| Crystal | Symmetry | measured | Functional | V/N [Å^3/atom] |
|---|---|---|---|---|
| Ca3BN3 | P4/mmm | volume = 14.78 Å³/atom (diffraction) | r2SCAN0 | 14.6 |